First-principles data

When trigonal ordered AlAs₀.₅Sb₀.₅ [P3m1, trigonal] ([11̄00] axis strained by +4.5%, remaining dimensions unchanged) is calculated with PBE (remark: without LO-TO splitting), the highest zone-center phonon frequency is 330 cm⁻¹.

When B2 CoFe [Pm3̄m, cubic] (at 3 GPa) is calculated with PBEsol (remark: without LO-TO splitting), the highest zone-center phonon frequency is 264 cm⁻¹.

Experiment gives ZnO (P63mc) a highest zone-centre phonon of 552 cm⁻¹ (the silent B1 mode, at 10 K, by inelastic neutron scattering, on a single crystal). When B3 zinc monoxide ((111) in-plane biaxial strain of +3%, no out-of-plane cell relaxation) is calculated with PET-OMat-S (machine-learned potential) (remark: without LO-TO splitting), the highest zone-center phonon frequency is 328 cm⁻¹.

We ran LDA on wurtzite aluminum monophosphide (remark: without LO-TO splitting) and found that its highest zone-center phonon frequency is 438 cm⁻¹.

When HfTaNb2N4 [P2/m] is calculated with PET-OMat-S (machine-learned potential) (remark: without LO-TO splitting), the highest zone-center phonon frequency is 532 cm⁻¹.

When tetragonal WPt [P4/mmm, tetragonal] (-4.5% [110] uniaxial strain) is calculated with optB88-vdW (remark: without LO-TO splitting), the highest zone-center phonon frequency is 165 cm⁻¹.

When rhombohedral InBAsSb [R3m, rhombohedral] is calculated with PBE (remark: without LO-TO splitting), the highest zone-center phonon frequency is 581 cm⁻¹.

We ran PET-MAD-S 1.6 (machine-learned potential) on tetragonal ordered MgS₀.₄Se₀.₄Te₀.₂ [I4mm, tetragonal] (remark: without LO-TO splitting) and found that its highest zone-center phonon frequency is 357 cm⁻¹.

We ran r2SCAN on delta-tantalum(III) nitride (remark: without LO-TO splitting) and found that its highest zone-center phonon frequency is 376 cm⁻¹.

We ran PBE on tetragonal NbRuCoAl [P4mm, tetragonal] (biaxially strained by -2.4% in the (001) plane) (remark: without LO-TO splitting) and found that its highest zone-center phonon frequency is 356 cm⁻¹.

We ran PBE on rock salt titanium(III) nitride (remark: without LO-TO splitting) and found that its highest zone-center phonon frequency is 507 cm⁻¹.

We ran r²SCAN+rVV10 on rhombohedral ReSTe [R3m, rhombohedral] (remark: without LO-TO splitting) and found that its highest zone-center phonon frequency is 381 cm⁻¹.

When trigonal Cd₂AsCl [P3m1, trigonal] ([0001] axis strained by +2%, remaining dimensions unchanged) is calculated with PBEsol (remark: without LO-TO splitting), the highest zone-center phonon frequency is 213 cm⁻¹.

When orthorhombic ordered Na₀.₂₅K₀.₇₅H [Pmmm, orthorhombic] is calculated with LDA (remark: without LO-TO splitting), the highest zone-center phonon frequency is 848 cm⁻¹.

When Heusler TiFe₂Sn (biaxially strained by -0.8% in the (001) plane) is calculated with PET-OMat-S (machine-learned potential) (remark: without LO-TO splitting), the highest zone-center phonon frequency is 262 cm⁻¹.

When TeSe5 [C2] (at 1.5 GPa) is calculated with PBE (remark: without LO-TO splitting), the highest zone-center phonon frequency is 208 cm⁻¹.